Computed values

crystal, space group, system, method, calculated VBM–CBM gap [eV], expt.
NaNCO, R3m, -0.75% biaxial strain in the (0001) plane, DFT (PBEsol), 4.40, -
Ru4AlSi3, Im-3m, -, optB88-vdW, 0.00, -
A15 Mo3Al, -, at 12 GPa, DFT (PBEsol), 0.00, "Mo3Al (Pm-3n) at ambient pressure: band gap 0 eV (a metal, no gap)"
zinc-blende ZnS, -, +1.6% biaxial strain in the (001) plane, GW (G0W0@PBE), 3.24, "unstrained ZnS (β, F-43m): band gap 3.54 eV (300 K)"